DFT results

Within PET-OMAD-S (machine-learned potential), Ga4AsP3 (P-43m) is found to have a K0 of 74 GPa.

Within PET-MAD-S 1.6 (machine-learned potential), Y6Cd2AlGaS14 (P3) is found to have a K0 of 57 GPa.

Within PET-MAD-S 1.6 (machine-learned potential), In2GaB3Al2P8 (Pm) is found to have a K0 of 95 GPa.

In3Ga2As5 (Cm) was studied in PET-OMAD-S (machine-learned potential), where its K0 equals 57 GPa.

Within MACE-MPA-0 (machine-learned potential), Mg3H2Cl4 (I4/mmm) is found to have a K0 of 25 GPa.

Within PET-MAD-S 1.6 (machine-learned potential), Al4In2PAs5 (Pm) is found to have a K0 of 65 GPa.

Within RPBE, Al4As3P (P-43m) is found to have a K0 of 67 GPa.

NaSc3HgSbAs3 (R3m) was studied in DFT-PBE, where its K0 equals 43 GPa.

Within SevenNet-0+D3(BJ) (machine-learned potential), InSb3SeTe5 (Pm) is found to have a K0 of 43 GPa.

Within rev-vdW-DF2, Pb4TeS3 (Pm-3m) is found to have a K0 of 48 GPa.

Within DFT-r2SCAN, Al2Ga2P3As (Amm2) is found to have a K0 of 86 GPa.

Within DFT-PBE, InSb (indium antimonide) (P4/mmm) is found to have a K0 of 45 GPa. As measured, InSb (F-43m) has a bulk modulus of 48.1 GPa (single crystal, 0 K, ultrasonic pulses).

Within SevenNet-l3i5 (machine-learned potential), TaMnIrAl (F-43m) is found to have a K0 of 185 GPa.

Ti5Ni3Si8 (Pm) was studied in MACE-MPA-0 (machine-learned potential), where its K0 equals 138 GPa.

Cu3AgCl4 (P-43m) was studied in GFN1-xTB (tight binding), where its K0 equals 55 GPa.

Within DFT-PBE, rock salt lutetium monoselenide (Fm-3m) is found to have a K0 of 83 GPa.

YScInAlN4 (Pm) was studied in PET-MAD-S 1.6 (machine-learned potential), where its K0 equals 193 GPa.

SiS2O6 (P21/c) was studied in SevenNet-l3i5 (machine-learned potential), where its K0 equals 38 GPa.

ScIn3O6 (R3) was studied in MACE-MPA-0 (machine-learned potential), where its K0 equals 156 GPa.

Within MACE-MPA-0 (machine-learned potential), SnPb5S4Se2 (Cmmm) is found to have a K0 of 48 GPa.

Within DFT-r2SCAN, SnSe2 (tin diselenide) (Fd-3m) is found to have a K0 of 37 GPa.

Sn3PbSe3S (P4/mmm) was studied in DFT-r2SCAN, where its K0 equals 55 GPa.

Within SevenNet-l3i5+D3(BJ) (machine-learned potential), Na6AgAuO2 (Fm-3m) is found to have a K0 of 35 GPa.

Within PET-OMat-S (machine-learned potential), MnFe3Pt5Ni7 (P2) is found to have a K0 of 165 GPa.

cubic barium titanate was studied in DFT-r2SCAN, where its K0 equals 181 GPa. Measurements on BaTiO3 (Pm-3m) find a bulk modulus of 200 GPa (cubic perovskite).

Within DFT-PBEsol, Hf3ZrN4 (Pmmm) is found to have a K0 of 286 GPa.

In2AlN3 (Cm) was studied in r2SCAN+D3(BJ)-ATM, where its K0 equals 163 GPa.

Within SevenNet-l3i5 (machine-learned potential), RbKBr2 (P4/mmm) is found to have a K0 of 15 GPa.

Within DFT-PBEsol, CdSnPbCl6 (P312) is found to have a K0 of 38 GPa.

InGa2B3N3P3 (P31m) was studied in PET-MAD-S 1.6 (machine-learned potential), where its K0 equals 154 GPa.

AuCu3Sn4 (C2/m) was studied in PET-OMat-S (machine-learned potential), where its K0 equals 76 GPa.

Within MACE-MPA-0 (machine-learned potential), ZrPtGe2 (Pmma) is found to have a K0 of 124 GPa.